[PBE+D3(BJ)] ordered In0.75Ga0.25Se [P3m1], (0001) plane strained biaxially by +2% (remark: doubtful: the gap is so narrow that the bands may be crossed or inverted): theoretical lowest direct bandgap = 0.085 eV
[vdW-DF-C09] ordered Al0.75In0.25N [Cm], under uniaxial strain of -1.5% in the [010] direction: theoretical lowest direct bandgap = 2.320 eV
[r²SCAN+D3(BJ)] ordered In0.5Ga0.5Se [R3m], P = 6 GPa: theoretical lowest direct bandgap = 1.096 eV
[PBEsol] PbSi5N8 [Pm]: theoretical lowest direct bandgap = 1.622 eV
[PW91] TaScO4 [P-4m2], P = 8 GPa: theoretical lowest direct bandgap = 3.130 eV
[PBE+D3(BJ)] ordered SbAsSe1.5Te1.5 [Pm], under uniaxial strain of -1.2% in the [100] direction (remark: doubtful: the gap is so narrow that the bands may be crossed or inverted): theoretical lowest direct bandgap = 0.301 eV
[PBE] rock-salt SnTe [Fm-3m] (remark: doubtful: the gap is so narrow that the bands may be crossed or inverted): theoretical lowest direct bandgap = 0.054 eV; vs lab value: band gap 0.18 eV (rock salt)
[HSE06@PBE] Sr3As4 [Fdd2]: theoretical lowest direct bandgap = 1.336 eV